ordered In0.8Al0.2P0.4Sb0.6 (Imm2); DFT (r2SCAN); calculated band gap Eg: 0.4 eV
ordered Ga0.5Al0.5Sb (P3m1); GW (G₀W₀@r2SCAN); calculated band gap Eg: 1.0 eV
C6H8N10O10 (P-1), +0.8% biaxial strain in the (010) plane; HSE06+D3; calculated band gap Eg: 3.6 eV
Cd3PbSe4 (Pm-3m); hybrid DFT (HSE06); calculated band gap Eg: 0.0 eV
Au3InBi (P3m1); DFT (PBEsol); calculated band gap Eg: 0.0 eV
AuCuSb (F-43m); MS2; calculated band gap Eg: 0.0 eV
ordered In0.5Ga0.5BAs2 (Cm), at 5 GPa; hybrid DFT (HSE06); calculated band gap Eg: 0.8 eV
K2CdSnI6 (R3), -1% biaxial strain in the (0001) plane; MGGAC; calculated band gap Eg: 1.9 eV
CrCo4 (I4/m); PBEsol+DMFT; calculated band gap Eg: 0.0 eV
Z-phase TaCrN (P4/nmm); DFT (LDA); calculated band gap Eg: 0.0 eV
orthoenstatite-type magnesium metagermanate, -2.25% biaxial strain in the (001) plane; hybrid DFT (HSE06); calculated band gap Eg: 5.2 eV [experimental value: unstrained MgGeO3 (Pbca): optical gap 5.68 eV (polycrystal, 295 K, diffuse reflectance)]
HfMn3Ga8 (P3m1); DFT (PBEsol); calculated band gap Eg: 0.0 eV
Nb2NiPt (P2/m), +1.5% biaxial strain in the (001) plane; SCAN+rVV10; calculated band gap Eg: 0.0 eV
CsSnTe2 (I4/mcm); hybrid DFT (HSE06); calculated band gap Eg: 0.0 eV
Ruddlesden-Popper distrontium titanate (I4/mmm), +1.5% biaxial strain in the (001) plane; r2SCANh; calculated band gap Eg: 3.1 eV [experimental value: unstrained Sr2TiO4 (I4/mmm): band gap 3.25 eV (powder, photoelectrochemical photocurrent spectrum)]
C3HClTe3 (P21/c), at 4 GPa; HSE06+D3(BJ); calculated band gap Eg: 1.0 eV
rubidium lead trichloride (R-3), +1.6% biaxial strain in the (11-20) plane; PBEsol+D3; calculated band gap Eg: 3.6 eV
Cu2Sb-type manganese aluminum germanide, -2.25% biaxial strain in the (001) plane, other dimensions held; DFT (PBEsol); calculated band gap Eg: 0.0 eV [experimental value: unstrained MnAlGe (P4/nmm): band gap 0 eV (metallic, no gap)]
K2LiAgBr2Cl2 (Pmm2); hybrid DFT (HSE06); calculated band gap Eg: 3.7 eV
Hg2Mg5S4Se3 (R3m), +3% biaxial strain in the (11-20) plane; hybrid DFT (HSE06); calculated band gap Eg: 1.0 eV
NiAs-type niobium(II) sulfide, -2.25% uniaxial strain along [11-20], other dimensions held; DFT (LDA); calculated band gap Eg: 0.0 eV
DySH (P-6m2); SCAN+rVV10; calculated band gap Eg: 0.2 eV
HfTaNbWC4 (Cm); hybrid DFT (HSE06); calculated band gap Eg: 0.0 eV
Cd2MgZn3S6 (Pm); hybrid DFT (HSE06); calculated band gap Eg: 2.8 eV
C8H18N2Se4 (C2/m); HSE12s; calculated band gap Eg: 2.3 eV
Cl (Cmce), at 3 GPa; HSE06+D3; calculated band gap Eg: 4.2 eV
C3H20N4S10 (Fmm2); DD-r2SCANH; calculated band gap Eg: 3.6 eV
Ge2Sb2Se5 (P-3m1), P-3m1 order with 14% unlike pairs; revTPSS; calculated band gap Eg: 0.0 eV
magnesium germanium nitride (R-3m), +0.5% uniaxial strain along [1-100]; DD-r2SCANH; calculated band gap Eg: 4.4 eV [experimental value: MgGeN2 (Pna21): band gap 4.28 eV (film, optical transmittance)]
TaMo2Ni (R-3m); HSEsol; calculated band gap Eg: 0.0 eV
Zn2SiO4 (I-42d); hybrid DFT (HSE06); calculated band gap Eg: 4.7 eV [experimental value: Zn2SiO4 (willemite, R-3): band gap 5.4 eV]
C5FeO5 (C2/c); DFT (LDA); calculated band gap Eg: 3.6 eV